DFT results

MnPSe3 (space group C2/m, #12), 2D slab, 1L nanosheet; rev-vdW-DF2; D(E) averaged from about 0.2 eV below to about 0.2 eV above EF: 0.408 states/eV per atom; spin polarization near EF: 47.41 %; maximum local spin moment: 4.040 Bohr magnetons
chlorargyrite (AgCl), neutral Ag interstitial, in the chlorine-rich limit, using a cell of 32 atoms; SevenNet-0 (machine-learned potential); formation energy: 1.67 eV
AgP2SbSe6 (space group C2, #5); PBE+D3(BJ) (remark: doubtful); me*: 0.51 m_e
Cu3Sn (100) (space group Pmmn, #59), 8.7 Å thin film; PET-OMat-S (machine-learned potential); surface formation energy: 0.96 J/m²
NbFeB (space group P31m, #157); DFT (PBEsol); unit-cell edge length a: 5.920 Å; unit-cell edge length c: 3.174 Å
NbWS2Te2 (space group Cm, #8), 2D slab, 1L nanosheet; r²SCAN+D3(BJ); ΔEf: -0.56 eV/atom
Ti2SiGe (space group C2/m); DFT (PBEsol); lowest zone-centre optic mode frequency (negative when imaginary): 80.35 cm^-1
Sn2PtSSe5 (space group Cm, #8), 2D slab, 1L nanosheet; DFT-LDA (remark: doubtful); me*: 0.64 m_e
chalcopyrite AgGaS2 (110) (space group I-42d, #122), 18.0 Å thin film; PBE+D3(BJ) (remark: doubtful: it includes the strain energy of another functional's geometry); surface formation energy: 0.65 J/m²
MoRu (11-20) (space group P-6m2, #187), 8.2 Å thin film; PET-OMat-S (machine-learned potential); surface formation energy: 2.57 J/m²
ordered Sc0.5Ga0.5N (11-20) (space group P3m1, #156), 6.7 Å thin film; DFT-LDA; EA: 2.78 eV
Nb2CO2Se (100) (space group P21, #4), 10.9 Å thin film; DFT (PBEsol); surface formation energy: 0.49 J/m²
3C-SiC (space group F-43m, #216); DFT (PBE); V/N: 10.5 Å3/atom [measured: volume 10.35 Å³/atom (diffraction)]
CsRb3As4O8 (space group Pm, #6); MACE-MPA-0+D3(BJ) (machine-learned potential); shear modulus (VRH average): 9.58 GPa; aggregate Young's modulus Y (VRH): 25.09 GPa; frequency of the highest optical mode at Γ in the computed cell: 802.1 cm^-1; E_mix (ref. RbAsO2 and CsAsO2, both Pbcm): 5.706 meV atom⁻¹; ν (Hill average): 0.310; polycrystalline longitudinal sound velocity: 2.890 km/s
Ni, (001) slab, approximately 9 Å thick, with Fe on the outermost Ni sites; DFT (PBEsol); computed bandgap: 0.00 eV
Cu3TaSeS3 (space group R3m); DFT (PBE); me*: 1.24 m_e